Simulation summary

| Compound | Symmetry | System | Functional | Remark | Result | experiment |
|---|---|---|---|---|---|---|
| AlB2-type chromium diboride | P6/mmm | - | TM | - | density of states within about 0.2 eV of the Fermi level 0.649 states/eV per atom; mean Fermi velocity 3.157 10⁵ m/s; spin polarisation near the Fermi level 49.06 %; largest spin moment on one atom 1.521 μB | ordered moment 0.5 μB (for Cr, in a cycloidal order, by neutron scattering, on a very thin sample) |
| ScTi2Cr3 | P4/mmm | - | MS-B86bl | not the ground state | density of states within about 0.2 eV of the Fermi level 0.927 states/eV per atom; spin polarisation near the Fermi level -76.02 %; largest spin moment on one atom 2.358 μB | - |
| Hf2NiSi2 | C2/m | -1.2% biaxial strain parallel to (001) | DFT (LDA) | - | density of states within about 0.2 eV of the Fermi level 0.533 states/eV per atom | - |
| PtCu6In | P-6m2 | external pressure of 5 GPa | DFT (r2SCAN) | - | density of states within about 0.2 eV of the Fermi level 0.323 states/eV per atom | - |
| Pd2NiGe4 | R-3m | on the lattice of Pd2NiSn4 | r2SCAN+rVV10 | - | density of states within about 0.2 eV of the Fermi level 0.499 states/eV per atom | - |
| TiCrAl6 | P4/mmm | - | DFT (r2SCAN) | - | density of states within about 0.2 eV of the Fermi level 0.341 states/eV per atom; spin polarisation near the Fermi level -29.13 %; largest spin moment on one atom 2.905 μB | - |
| Y2TiAu6 | P6/mmm | - | DFT (LDA) | doubtful | density of states within about 0.2 eV of the Fermi level 0.877 states/eV per atom | - |
| NbWB2 | Amm2 | - | SCAN | - | density of states within about 0.2 eV of the Fermi level 0.348 states/eV per atom; mean Fermi velocity 6.188 10⁵ m/s | - |